First-principles data

We ran PET-OMat-S (machine-learned potential) on Co3NiGeSi3 [R3, #146] ((0001) in-plane biaxial strain of +1%) and found that its E(ε) − E(0) is 2.365 meV atom⁻¹ and its direction-averaged in-plane stress σip (positive for tension) is 3.279 GPa.
We ran GGA-PBE on SrTi3O6 [R32, #155] (remark: doubtful: it includes the strain energy of another functional's geometry) and found that its ΔHf is -2.8 eV/atom.
We ran r2SCAN meta-GGA on IrPt7Si8 [Pm] (+1.5% biaxial strain in the (100) plane) and found that its distance from platinum to the furthest atom in its first coordination sphere is 2.998 Å and its perpendicular strain ε⊥ along the (100) normal is -1.206 %.
When Mn3PO7 [R3m, #160] is calculated with PBE+U, the length of lattice vector a is 8.196 Å and the lattice parameter c is 6.969 Å.
We ran PET-MAD-S 1.6 (machine-learned potential) on GaBSb2 [Cm] (remark: doubtful: it relaxed to a cell whose proportions differ from the given one's by over 8%) and found that its atomic volume is 21 Å^3/atom.
We ran HSE06@PBE on CdZnTe2 [R3m] (+2% biaxial strain in the (0001) plane) and found that its computed VBM–CBM gap is 1.2 eV.
We ran r²SCAN+SOC on In2AlAsSb2 [P3m1, #156] ((0001) in-plane biaxial strain of +1.6%) (remark: doubtful) and found that its density of states within about 0.2 eV of the Fermi energy is 0.027 states/eV per atom.
When Ga4P3As [Cm, #8] (-3% strain applied along the [010] axis) is calculated with GGA-PBE, the distance from phosphorus to the furthest atom in its first coordination sphere is 2.403 Å and the strain averaged over the two transverse directions is 0.635 %.
When magnesite (MgCO3) [R-3c] is calculated with DFT-LDA, the atomic volume is 9 Å^3/atom. When it is measured, the volume is 9.31 Å³/atom (297 K, diffraction).
When Al5PAs2Sb2 [Cm, #8] (-1.2% strain applied along the [001] axis) is calculated with PBE+D3(BJ), the effective mass of electrons is 0.37 m_0.
When cerussite (PbCO3) [Pnma, #62] ((001) in-plane biaxial strain of +2%) is calculated with GGA-PBE, the atomic volume is 14 Å^3/atom. In the lab, unstrained PbCO3 (Pnma) shows a volume of 13.54 Å³/atom (diffraction).
When In3NAsSb [P3m1, #156] is calculated with GGA-PBEsol, the length of lattice vector a is 4.106 Å, the lattice parameter c is 20.86 Å, the calculated density is 6.053 g/cc, the average nearest-neighbor distance ⟨dNN⟩ is 2.446 Å, the shortest As–neighbor distance in the first coordination shell is 2.567 Å and the distance from arsenic to the furthest atom in its first coordination sphere is 2.611 Å.
We ran RPBE on ZB InP ((001) in-plane biaxial strain of +1.5%) and found that its E(ε) − E(0) is 3.006 meV atom⁻¹ and its direction-averaged in-plane stress σip (positive for tension) is 1.169 GPa.
When SnSi3C4 [P-43m, #215] (+0.8% strain applied along the [111] axis) is calculated with DFT-LDA, the minimum optical phonon frequency ω_min at the Γ point (imaginary modes negative) is 221.5 cm^-1, the relative permittivity εr (electronic contribution, averaged over directions) is 7.859 and the orientationally averaged refractive index in the long-wavelength limit is 2.803.
When tetragonal SrTiO3 [I4/mcm] is calculated with GGA-PBE, the length of lattice vector a is 5.555 Å, the lattice parameter c is 7.893 Å, the calculated density is 5.003 g/cc and the average nearest-neighbor distance ⟨dNN⟩ is 2.111 Å. In the lab, SrTiO3 (I4/mcm) shows a = 5.511, c = 7.796 Å (diffraction). In the lab, SrTiO3 (Pm-3m) shows a density of 5.13 g/cm³ (specific gravity).
We ran rigid-ion Morse (force field) on Al2ZrO5 [Cmcm] (+1% biaxial strain in the (001) plane) and found that its E(ε) − E(0) is 2.367 meV atom⁻¹ and its direction-averaged in-plane stress σip (positive for tension) is 3.343 GPa.
We ran rigid-ion Morse (force field) on BaSr2Ti3O9 [P-3m1, #164] (under biaxial strain of +2% in the (0001) plane, other dimensions fixed) and found that its E(ε) − E(0) is 12.16 meV atom⁻¹ and its direction-averaged in-plane stress σip (positive for tension) is 7.529 GPa.
When SnGeSiO6 [P2] is calculated with r²SCAN+rVV10 (remark: doubtful: it includes the strain energy of another functional's geometry), the ΔHf is -2.1 eV/atom.
When Ta2Mo2O11 [R-3m, #166] (+2.25% strain applied along the [11-20] axis) is calculated with DFT-LDA, the effective mass of electrons is 0.67 m_0.
We ran r2SCAN meta-GGA on InB4As5 [R3m, #160] and found that its atomic volume is 17 Å^3/atom.
We ran GFN1-xTB (tight binding) on CaF2-type CoSi2 (-2% strain applied along the [111] axis) and found that its minimum optical phonon frequency ω_min at the Γ point (imaginary modes negative) is 312.8 cm^-1.
When Sc2Ge2Te5 [P-3m1] (+1% biaxial strain in the (11-20) plane, other dimensions held) is calculated with r²SCAN+rVV10 (remark: doubtful), the effective mass of electrons is 0.58 m_0.
We ran r2SCAN meta-GGA on NiRu2 [Immm, #71] and found that its calculated density is 11.45 g/cc, its average nearest-neighbor distance ⟨dNN⟩ is 2.594 Å, its length of lattice vector a is 2.665 Å, its b-axis lattice constant is 3.646 Å, its lattice parameter c is 7.785 Å and its average distance from the Ru site to its 12 nearest neighbors is 2.613 Å.
We ran GGA-PBEsol on In2NP [Pmc2_1, #26] and found that its length of lattice vector a is 3.830 Å, its b-axis lattice constant is 6.646 Å, its lattice parameter c is 6.265 Å, its calculated density is 5.719 g/cc, its average nearest-neighbor distance ⟨dNN⟩ is 2.266 Å and its shortest In–neighbor distance in the first coordination shell is 2.173 Å.
We ran GGA-PBE on SnSi9 [I-4] (remark: doubtful) and found that its effective mass of electrons is 0.26 m_0.
When ScNbO4 [P-4m2, #115] (keeping the YNbO4 lattice) is calculated with B3LYP, the computed smallest direct gap is 3.671 eV. In the lab, unstrained ScNbO4 (monoclinic wolframite-type, P2/c) shows a band gap of 4.8 eV (powder, UV-vis diffuse reflectance).
We ran r2SCAN meta-GGA on AlGa3N2P2 [P3m1, #156] and found that its DOS at the Fermi level is 0.079 states/eV per atom.
When Cu2InAlSe4 [P-3m1, #164] is calculated with SevenNet-l3i5 (machine-learned potential), the ΔHf is -0.4 eV/atom.
We ran PET-OMAD-S (machine-learned potential) on Ga3Al2BN6 [Cm, #8] and found that its atomic volume is 10 Å^3/atom.
We ran GGA-PBE on SrZrGaSb [Amm2] (+2% uniaxial strain along [100]) and found that its length of lattice vector a is 4.121 Å.
When AgBiO2 [Pmc21] (-2% biaxial strain in the (001) plane) is calculated with PBE+D3, the atomic volume is 16 Å^3/atom.
We ran PBE+U on Mg2Co2OF6 [Fd-3m, #227] and found that its maximum local spin moment is 2.770 μB.